- AgBSi in P63/mmc, at 5 GPa: r²SCAN density of states within about 0.2 eV of the Fermi level 0.138 states/eV per atom
- α-gallium phosphate, P = 4 GPa: GGA-PBE computed band gap 4.46 eV; vs expt.: GaPO4 (P3121) at ambient pressure: band gap 7.1 eV